Calculated properties

When Mo<sub>2</sub>S<sub>3</sub>Se in No. 187 is calculated with PBE+D3(BJ), the calculated direct gap E<sub>g</sub>,dir is 1.034 eV. When a 2D sheet of thallium gallium disulfide (TlGaS<sub>2</sub>) (in-plane strain: +2%, biaxial) is calculated with DFT-LDA (remark: doubtful), the CBM depth below vacuum is 5.66 eV. We ran SevenNet-l3i5 (machine-learned potential) on Co<sub>3</sub>Cu<sub>5</sub> in No. 187 and found that its Hill shear modulus is 37.38 GPa, its Hill-averaged Young's modulus is 104.2 GPa, its elastic modulus C<sub>11</sub> is 227.7 GPa, its elastic modulus C<sub>12</sub> is 169.3 GPa, its elastic modulus C<sub>13</sub> is 87.91 GPa and its elastic modulus C<sub>33</sub> is 333.4 GPa. When magnesium niobate (MgNb<sub>2</sub>O<sub>6</sub>) in No. 136 ((001) biaxial strain, ε = -1.5%) is calculated with DFT (PBEsol), the average volume per atom is 11.1 Å³/atom. Experiment gives unstrained MgNb2O6 (Pbcn) a volume of 11.31 Å³/atom (diffraction). We ran SevenNet-0 (machine-learned potential) on ZnAg<sub>2</sub>Li<sub>4</sub>Ge in No. 160 and found that its bulk modulus B<sub>0</sub> is 45 GPa. When SiGe in No. 51 ((010) biaxial strain, ε = +3%) is calculated with DFT-LDA, the lowest Γ-point phonon frequency excluding acoustic modes (imaginary reported as negative) is 108.0 cm-1. We ran HSE06 hybrid DFT on cesium hexafluorotitanate (Cs<sub>2</sub>TiF<sub>6</sub>) in No. 164 (uniaxial strain ∥ [1-100]: +2.4%) and found that its calculated E<sub>g</sub> is 7.11 eV. We ran r2SCAN+D3(BJ) on Bi<sub>2</sub>Se in No. 164 ((0001) biaxial strain, ε = -0.5%) and found that its (0001) out-of-plane strain is 0.457 %. We ran BLYP on MoThB<sub>4</sub> in No. 65 (remark: doubtful: it includes the strain energy of another functional's geometry) and found that its E<sub>form</sub> is -0.47 eV per atom. We ran r2SCAN meta-GGA on AuCrS2 in R-3m (remark: doubtful: it includes the strain energy of another functional's geometry) and found that its E<sub>form</sub> is -0.74 eV per atom. We ran DFT (PBE) on Ga<sub>9</sub>Co<sub>2</sub>RuTm<sub>2</sub> in No. 63 and found that its average volume per atom is 16.0 Å³/atom. We ran DFT (PBE) on wurtzite CuCl in P63mc and found that its average volume per atom is 20.0 Å³/atom. When it is measured, the volume is 21.25 Å³/atom (diffraction). When ReTiSe<sub>4</sub> in No. 187 is calculated with PBE+D3(BJ), the E<sub>form</sub> is -0.57 eV per atom. When TiWO5 in Pmc21 (+2.25% shear strain between [001] and [010]) is calculated with DFT (PBE) (remark: doubtful: the cell may not be fully relaxed), the m<sub>h</sub>* (harmonic average over directions) is 1.738 m_0. When Fe3ZnN in Pm-3m is calculated with DFT (PBEsol) (remark: doubtful: it includes the strain energy of another functional's geometry), the E<sub>form</sub> is -0.18 eV per atom. We ran DFT-LDA on ReSnSe<sub>4</sub> in No. 156 (pressurized to 2 GPa) and found that its magnetic moment per atom is 0.12 Bohr magnetons per atom. We ran r2SCANh on strontium titanate (SrTiO<sub>3</sub>) in No. 160 ((11-20) biaxial strain, ε = +1.5%) (remark: doubtful: the cells may differ in a second way, such as a distortion that only some of them made, so their differences needn't come from the stated change) and found that its calculated direct gap E<sub>g</sub>,dir is 3.966 eV. Measurements on unstrained SrTiO3 (perovskite, Pm-3m) find a smallest direct gap of 3.75 eV (ellipsometry). We ran DFT (PBE) on Fe<sub>4</sub>Mg<sub>8</sub>B in No. 227 and found that its E<sub>form</sub> is 0.17 eV per atom. We ran PBE+D3(BJ) on sulfur (S) in No. 55 (uniaxial strain ∥ [001]: +2%, transverse dimensions constant) and found that its calculated E<sub>g</sub> is 0.00 eV. As measured, unstrained S (native sulfur, Fddd) has a band gap of 2.6 eV (approximate). When layered MnLi<sub>2</sub>O<sub>3</sub> in No. 12 is calculated with AM05, the magnetic moment per atom is 0.00 Bohr magnetons per atom. When La2LuAlO6 in C2/m (+0.8% uniaxial strain along [001]) is calculated with PBE+D3, the m<sub>h</sub>* (harmonic average over directions) is 1.381 m_0, the total energy per atom referenced to zero strain is 0.657 meV per atom and the tension-positive uniaxial stress is 2.049 GPa. When alpha-cristobalite GeO2 in P41212 is calculated with DFT-LDA, the m<sub>h</sub>* (harmonic average over directions) is 2.652 m_0. We ran DFT (PBEsol) on L10 MnNi in P4/mmm (remark: doubtful: the run may have ended in a false, metastable or unconverged electronic or spin state) and found that its average DOS within approximately ±0.4 eV of the Fermi level is 0.895 states/eV per atom and its maximum site-projected spin moment is 2.972 μB. When AgPS<sub>3</sub> in No. 12 is calculated with DFT (PBE), the lattice parameter a is 10.96 Å, the cell length b is 7.298 Å, the cell parameter along the c axis is 7.753 Å, the crystal density is 3.081 g/cc, the average nearest-neighbor distance is 2.164 Å and the β (conventional cell) is 125.2 degrees. As measured, it has a = 11.21, b = 6.998 Å (X-ray diffraction, on the paper's own axes).